Simulation summary

Compound	Space group	Case	Theory	Driving force to decompose in water at pH 7 and 1.23 V [eV per atom]	Share of its atoms other than O and H that dissolve or leave as gas at pH 7 and 1.23 V [%]	Volume of the solids with oxygen that it turns into at pH 7 and 1.23 V, over its own
orthorhombic Ho3AsSeS	Imm2	pH: 7	a Pourbaix diagram (r2SCAN+rVV10, with tabulated energies of ions and oxides)	5.45	67	0.5
tetragonal Sr2Nd4Y2Bi4O6Te	I4mm	pH: 7	a Pourbaix diagram (r2SCAN, with tabulated energies of ions and oxides)	2.21	62	0.4
monoclinic La2Sc3O7	C2/m	pH: 7	a Pourbaix diagram (r2SCAN, with tabulated energies of ions and oxides)	0.44	40	0.6
wurtzite MnSe	-	pH: 7	a Pourbaix diagram (r2SCAN, with tabulated energies of ions and oxides)	3.15	50	0.5
tetragonal Be8GeSi2As2Se7	P-4m2	pH: 7	a Pourbaix diagram (r2SCAN, with tabulated energies of ions and oxides)	4.53	40	1.5